Task: estimate the HSE06 result for ScKTe2 (R-3m).
Answer: calculated band gap 1.60 eV

Task: estimate the r²SCAN result for InZnAsSe (R3m).
Answer: electronic permittivity by r2SCAN 9.11

Q: What does r²SCAN give for Na3MgTl4 (I4/mmm)?
A: The formation energy is -0.13 eV per atom.

Q: What does r²SCAN give for B20 CoSi (P2_13) (remark: only rough, in a semimetal)?
A: The ratio of the second-greatest to the greatest of the three principal plasma energies is 1.

Task: estimate the r2SCAN, on the structure from HSEsol, of the electrons alone, at long wavelengths result for wurtzite ZnS.
Answer: refractive index in r2SCAN 2.321 and birefringence in r2SCAN 0.021
In experiments on ZnS (wurtzite, P63mc), the size of the birefringence is 0.02. In experiments on ZnS (zincblende, F-43m), the refractive index is 2.25 (at 10600 nm).

Task: estimate the r²SCAN result for La2PSe (R-3m).
Answer: volume 28.2 Å³ per atom

Q: What does G₀W₀@r2SCAN, with r2SCAN's spin-orbit correction give for BaZn2B2O6 (P2_12_12_1) (wavelength: 213, thickness: 1000, diameter: 30, bias: 2, gap: G0W0, bands: semilocal)?
A: The calculated band gap in the photodiode is 6.22 eV.

Task: estimate the r²SCAN result for AlInZnO4 (Cmcm).
Answer: calculated Kane energy of the transition across the least direct gap 0.00 eV

Task: estimate the MPB, on r2SCAN with the gap of HSE06 result for W3ZnK4O12 (P-1) (gap: HSE06, wavelength: 633, height: 127).
Answer: least pitch of two waveguides at 633 nm 1700 nm

Task: estimate the r²SCAN result for Al2YSi2 (P-3m1).
Answer: volume 20.0 Å³ per atom
When it is measured, the volume is 20.06 Å³/atom (diffraction).

Q: What does r2SCAN, static, by perturbation theory give for YVO8Se2 (Aem2)?
A: The largest static d for like polarisations is 23.20 pm/V and the powder-averaged static d is 14.33 pm/V.

Q: What does r²SCAN give for Cu2Pt5Ge (Cmmm)?
A: The net magnetic moment is 0.00 μB per atom.